In2ZnTe2Se2 (C2) by PBEsol+U+D3(BJ)-ATM -> volume 28 Å³/atom
LiH (Fm-3m) by GGA-PBEsol -> volume 8 Å³/atom; vs measured: volume 8.45 Å³/atom (diffraction)
Mg4MoTeO10 (Amm2) by MACE-MPA-0 (machine-learned potential) -> volume 12 Å³/atom
Ge2ZrTiO8 (Imm2) by r²SCAN -> volume 11 Å³/atom
SnNiF6 (R-3), -1% uniaxial strain parallel to [0001] by vdW-DF-C09 (remark: doubtful: it relaxed to a cell whose proportions differ from the given one's by over 8%) -> volume 12 Å³/atom; vs measured: unstrained SnNiF6 (R-3): volume 13.18 Å³/atom (diffraction)
Al2ZnMo (I-4m2) by GGA-PBEsol -> volume 14 Å³/atom
Ga2AlAs2Sb (P3m1) by SCAN -> volume 25 Å³/atom
Mg4Au (I4/mmm) by HISS -> volume 21 Å³/atom
Pb3NbZr2Mg6 (C2/m) by MS-B86bl -> volume 22 Å³/atom
2H-TaSe2 (P63/mmc) by r2SCAN+D3(BJ) -> volume 22 Å³/atom; vs measured: volume 21.58 Å³/atom (diffraction)
ScTlF6 (R-3), +3.6% uniaxial strain parallel to [0001] by WC -> volume 16 Å³/atom
AlNiCrTi (F-43m) by r²SCAN -> volume 14 Å³/atom